Computed values

1. orthorhombic Cu4ZnAl3 [No. 51], In incorporated on the Al sublattice (site 1 of 3), on 1 of 12 sublattice sites: DFT-LDA density of states within about 0.4 eV of the Fermi level 0.215 states/eV per atom
2. tetragonal NbWMo2 [No. 123], neutral H interstitial defect, 32 atoms/cell: r²SCAN+SOC density of states within about 0.4 eV of the Fermi level 0.449 states/eV per atom
3. orthorhombic Sc2Pd5Al [No. 55], Co incorporated on the Pd sublattice (next to 2 Al, 7 Pd and 4 Sc), on 1 of 20 sublattice sites: r2SCAN meta-GGA density of states within about 0.4 eV of the Fermi level 0.481 states/eV per atom
4. hexagonal MoCrC2 [No. 194]: GGA-PBEsol density of states within about 0.4 eV of the Fermi level 0.574 states/eV per atom
5. trigonal CoNi2Ga6 [No. 164], Au incorporated on the Ni sublattice, on 1 of 8 sublattice sites: r²SCAN+rVV10 density of states within about 0.4 eV of the Fermi level 0.490 states/eV per atom
6. triclinic PdGeSe4 [No. 2], As incorporated on the Ge sublattice, on 1 of 6 sublattice sites: HISS density of states within about 0.4 eV of the Fermi level 0.175 states/eV per atom
7. tetragonal SrPdSi3 [No. 107], Ge incorporated on the Si sublattice (5-fold site), on 1 of 27 sublattice sites: HSE06 hybrid DFT density of states within about 0.4 eV of the Fermi level 0.280 states/eV per atom
8. tetragonal YCoGe [No. 129], neutral vacant Y site, 24 atoms/cell: HSE06 hybrid DFT density of states within about 0.4 eV of the Fermi level 0.345 states/eV per atom
9. RhIn5 [Pmma]: rMS-RPBEl density of states within about 0.4 eV of the Fermi level 0.354 states/eV per atom
10. monoclinic Sc6Ge2PTe3 [No. 12]: DFT-LDA density of states within about 0.4 eV of the Fermi level 0.311 states/eV per atom
11. SnTiNb2S8, neutral vacant Nb site (site 1 of 2) in a sheet, 36 atoms/cell: HSE06 hybrid DFT density of states within about 0.4 eV of the Fermi level 0.157 states/eV per atom
12. tetragonal La2RuIrP2O2 [No. 115], neutral vacant O site (site 2 of 2), 32 atoms/cell: r2SCAN meta-GGA density of states within about 0.4 eV of the Fermi level 0.255 states/eV per atom
13. paramelaconite (Cu4O3): optPBE-vdW density of states within about 0.4 eV of the Fermi level 0.436 states/eV per atom, spin polarisation near the Fermi level 6.85 %, largest spin moment on one atom 0.274 μB; vs experiment: ordered moment 0.46 μB (for Cu, on Cu²⁺, the only magnetic site, by neutron diffraction, on a natural single crystal)
14. tetragonal Ti12AgZn3 [No. 123], Sn incorporated on the Zn sublattice (site 2 of 2), on 1 of 6 sublattice sites: GGA-PBEsol density of states within about 0.4 eV of the Fermi level 1.264 states/eV per atom
15. tetragonal TiAl3 (titanium trialuminide) [No. 139], Bi incorporated on the Ti sublattice (site 2 of 2), 25% Bi-doped: HSE12s density of states within about 0.4 eV of the Fermi level 0.291 states/eV per atom
16. HfSnS2Te2 [P-3m1], neutral Te vacancy, 24-atom cell: rVV10 density of states within about 0.4 eV of the Fermi level 0.390 states/eV per atom